crystal & space group & system & functional & remark & result & lab value \\
\hline
disilver oxalate (AgCO2) & C2/m, no. 12 & - & r2SCAN+D4 & - & density 5.33 g/cc; E_hull (compound itself excluded from the hull) 173 meV atom⁻¹ & - \\
Na2LiPS4 & I-42m, no. 121 & - & r2SCAN+rVV10 & - & mean atomic volume 19.4 Å^3/atom & - \\
LaLuZn2 & Fm-3m, no. 225 & - & r2SCAN & - & ΔHf -0.31 eV/atom & - \\
Ag2ZnTeI2 & P3m1, no. 156 & carriers: electrons & a model fitted to full electron-phonon transport (PBEsol, on bands fitted to HSE06's, with spin-orbit coupling) & - & highest direction-averaged electron power factor (PF), modelled by a fit to full matrix elements 7.2 μW/(cm K²) & - \\
NaGaBr4 & I41/a & - & r2SCAN+rVV10 & - & net spin moment 0.00 μ_B/atom & - \\
YGaO & P4/nmm, no. 129 & - & r2SCAN+rVV10 & - & density 5.14 g/cc; E_hull (compound itself excluded from the hull) 142 meV atom⁻¹; atomisation energy per atom 5.71 eV/atom; DOS at the Fermi level 0.37 per eV per atom & - \\
Hg2GeS4 & I-42m & - & r2SCAN & - & mean atomic volume 25.4 Å^3/atom & - \\
Y2CS & R-3m, no. 166 & - & r2SCAN & - & net spin moment 0.00 μ_B/atom & - \\
Zr2ONI2 & Pmm2, no. 25 & - & rev-vdW-DF2 & - & calculated energy gap 0.00 eV & - \\
Sc3AgN & Pm-3m, no. 221 & - & r2SCAN & - & density 4.93 g/cc; E_hull (compound itself excluded from the hull) 26 meV atom⁻¹; atomisation energy per atom 4.95 eV/atom; DOS at the Fermi level 0.70 per eV per atom & - \\
K2SrNb2O7 & I4/mmm, no. 139 & - & HSE06 & - & net spin moment 0.00 μ_B/atom & - \\
Li4WO5 & P-1, no. 2 & - & a learned potential, quasi-harmonic to first order, on a structure that the potential relaxed and DFT didn't & - & orientationally averaged coefficient of linear thermal expansion α at 300 K from a machine-learned interatomic potential 24.3 ppm/K; Grüneisen γ (300 K, ML potential) 1.81; (∂P/∂T)_V at 300 K from a machine-learned interatomic potential 6.27 MPa/K & - \\
magnesium potassium phosphate (KMgPO4) & Pna2_1, no. 33 & - & r2SCAN+rVV10 & - & ΔHf -2.75 eV/atom & - \\
Ca4Cd2In2Te & I4/mmm, no. 139 & wavelength: 800, thickness: 10 & PBE & - & C*ab 5; solar absorptance of a flat surface 34 %; visible light transmittance of a 10 nm thick film 36 %; width of the spectral range with hyperbolic behavior 0.44 eV & - \\
Ti2InB2 & P-6m2 & - & r2SCAN & - & mean atomic volume 12.9 Å^3/atom & - \\
chalcopyrite AgGaS2 & I-42d & - & r2SCAN+rVV10 & - & ε(0) 8.9 & static permittivity = 8.41 (average over crystal directions) \\
GaAlGeO5 & Cc & - & r2SCAN & - & ΔHf -2.34 eV/atom & - \\
KNaLuF5 & C222_1, no. 20 & - & r2SCAN+rVV10 & - & lowest zone-center optical phonon frequency 47 cm-1; highest Γ-point phonon frequency including LO–TO splitting 490 cm-1 & - \\
LiNb2Se4 & P-3m1 & - & r2SCAN+D4 & - & mean atomic volume 19.8 Å^3/atom & - \\
CaLa3 & Pm-3m, no. 221 & - & r2SCAN+rVV10 & - & density 5.07 g/cc; atomisation energy per atom 3.63 eV/atom; DOS at the Fermi level 1.587 per eV per atom & - \\
V2OBr4 & C2/m, no. 12 & - & r2SCAN+U+rVV10 & the magnetic order is undecided & maximum local magnetic moment 1.46 μ_B; net magnetization 0.28 T; FM stabilisation energy against the most favourable competing order 0.0 meV per magnetic atom & - \\
LiTm2PS2 & R3m & - & HSE06 & 4f levels left out & calculated energy gap 0.79 eV & - \\
La2Cu2Cd & P4/mbm, no. 127 & - & r2SCAN & - & net spin moment 0.00 μ_B/atom & - \\
AcAgBi2 & P4/nmm, no. 129 & - & linear response in PBEsol & - & electron-phonon coupling constant 0.48 & - \\